DFT results

orthorhombic BiMg2VO6 [Pnma]; HSE06; electronic permittivity: 3.55
dimorphite (tetraarsenic trisulfide); vdW-DF3-opt2; bulk modulus: 12 GPa [lab value: bulk modulus = 17 GPa (dimorphite, static compression)]
Yb2Ti2O7 [Fd-3m]; rVV10; volume: 11.9 Å³/atom [lab value: volume = 11.68 Å³/atom (diffraction)]
hafnium tin carbide MAX phase [P63/mmc]; r²SCAN+rVV10, corrected for spin-orbit coupling; formation energy: -0.88 eV/atom
CdI2-type hafnium ditelluride; HSEsol; lattice constant a: 3.938 Å; lattice constant c: 6.720 Å [lab value: a = 3.95, c = 6.66 Å (hexagonal)]
rock-salt HfC [Fm-3m]; r²SCAN-L; volume: 12.6 Å³/atom
monoclinic thallium(I) telluride [C2/c]; BLYP (remark: it relaxed far from the starting structure); volume: 44.1 Å³/atom [lab value: volume = 32.68 Å³/atom (293 K, diffraction)]
cubic strontium germanate [Pm-3m]; PBE+D3; lattice constant a: 3.827 Å
monoclinic antimony telluroiodide [C2/m]; HSE06; volume: 38.4 Å³/atom [lab value: volume = 34.63 Å³/atom (diffraction)]
rock-salt manganese sulfide; RPBE (remark: in its own antiferromagnetic order); magnetic moment: 0.00 μB/atom
BaTm2CuO5 [Pnma]; PBE (remark: in its own antiferromagnetic order; 4f moments left out); magnetic moment: 0.00 μB/atom
mullite-type BiMn2O5; revPBE+D3 (remark: D3 may have made this false); elastic constant C33: 266 GPa; elastic constant C44: 78.3 GPa; elastic constant C66: 67.3 GPa